| Formula | Symmetry | Case | Functional | Result | expt. |
|---|---|---|---|---|---|
| TiRh4Zn2Ge | P4/mmm | P4/mmm order with 100% unlike pairs | DFT-r2SCAN | unit-cell edge length a 4.214 Å; lattice parameter c 6.124 Å; mass density 10.12 g/cm3; nearest-neighbor distance averaged over all atoms 2.592 Å | - |
| orthorhombic calcium zirconium oxide | Pnma | under biaxial strain of +2.4% in the (010) plane | DFT-HSE06 | unit-cell edge length a 5.901 Å; lattice constant b 7.908 Å; lattice parameter c 5.716 Å; mass density 4.465 g/cm3; nearest-neighbor distance averaged over all atoms 2.157 Å; shortest bond length from Zr to its first coordination sphere 2.082 Å | CaZrO3 (Pnma): a = 5.759, b = 8.007, c = 5.583 Å (diffraction, on the paper's own axes); unstrained CaZrO3 (perovskite type, Pnma): density 4.621 g/cm³ (X-ray cell volume) |
| Al4Se4TeS | Pmm2 | -1.5% biaxial strain in the (100) plane | DFT-r2SCAN | unit-cell edge length a 7.174 Å; lattice constant b 7.032 Å; lattice parameter c 10.85 Å; mass density 3.542 g/cm3; nearest-neighbor distance averaged over all atoms 2.362 Å; shortest bond length from Al to its first coordination sphere 2.213 Å | - |
| Fe3CoMnNi | P4mm | under biaxial strain of -0.8% in the (001) plane | DFT-PBEsol | unit-cell edge length a 2.781 Å; lattice parameter c 8.515 Å; mass density 8.575 g/cm3; nearest-neighbor distance averaged over all atoms 2.414 Å; shortest bond length from Mn to its first coordination sphere 2.390 Å; distance from Mn to its farthest first-shell neighbor 2.430 Å | - |
| C28H16S2 | P21/c | at 6 GPa | r²SCAN+D3(BJ) | unit-cell edge length a 11.72 Å; lattice constant b 4.346 Å; lattice parameter c 15.21 Å; mass density 1.871 g/cm3; nearest-neighbor distance averaged over all atoms 1.186 Å; shortest bond length from S to its first coordination sphere 1.729 Å | C28H16S2 (P21/c): a = 12.339, b = 4.748, c = 16.949 Å (single crystal, 113 K, single-crystal X-ray diffraction, on the paper's own axes) |
| MgBe2S3 | Cc | - | DFT-HSE06 | unit-cell edge length a 6.243 Å; lattice constant b 10.95 Å; lattice parameter c 6.181 Å; mass density 2.293 g/cm3; nearest-neighbor distance averaged over all atoms 2.153 Å; angle β between the conventional lattice vectors a and c 108.3 deg | - |
| Nb2MoO8 | Cmm2 | under biaxial strain of +3% in the (001) plane | DFT-HSE06 | unit-cell edge length a 3.871 Å; lattice constant b 21.10 Å; lattice parameter c 3.908 Å; mass density 4.264 g/cm3; nearest-neighbor distance averaged over all atoms 1.853 Å; shortest bond length from O to its first coordination sphere 1.694 Å | - |
| Cd3Dy | I4/mmm | -2.4% uniaxial strain along [110] | DFT-PBEsol | unit-cell edge length a 4.981 Å; lattice parameter c 7.117 Å; mass density 9.404 g/cm3; nearest-neighbor distance averaged over all atoms 3.061 Å; shortest bond length from Dy to its first coordination sphere 3.061 Å; distance from Dy to its farthest first-shell neighbor 3.061 Å | - |
| ZrV2C | Cmcm | under biaxial strain of +1.2% in the (010) plane | DFT-r2SCAN | unit-cell edge length a 3.213 Å; lattice constant b 9.167 Å; lattice parameter c 7.089 Å; mass density 6.524 g/cm3; nearest-neighbor distance averaged over all atoms 2.297 Å; shortest bond length from C to its first coordination sphere 2.210 Å | - |
| HfTaTeSSe2 | Pm | +1.2% biaxial strain in the (001) plane | r²SCAN+rVV10 | unit-cell edge length a 6.362 Å; lattice constant b 3.663 Å; lattice parameter c 25.17 Å; mass density 7.667 g/cm3; nearest-neighbor distance averaged over all atoms 2.613 Å; shortest bond length from Ta to its first coordination sphere 2.503 Å | - |
| Ba2AlNbO6 | Fm-3m | - | DFT-HSE06 | unit-cell edge length a 7.946 Å; mass density 6.494 g/cm3; nearest-neighbor distance averaged over all atoms 2.144 Å; shortest bond length from Ba to its first coordination sphere 2.809 Å; distance from Ba to its farthest first-shell neighbor 2.809 Å | - |
| Cu2ZnGeSe4 | Pmn21 | +1.6% biaxial strain in the (100) plane | DFT-r2SCAN | unit-cell edge length a 7.746 Å; lattice constant b 6.943 Å; lattice parameter c 6.607 Å; mass density 5.430 g/cm3; nearest-neighbor distance averaged over all atoms 2.417 Å; shortest bond length from Cu to its first coordination sphere 2.413 Å | unstrained Cu2ZnGeSe4 (tetragonal): density 5.54 g/cm³ |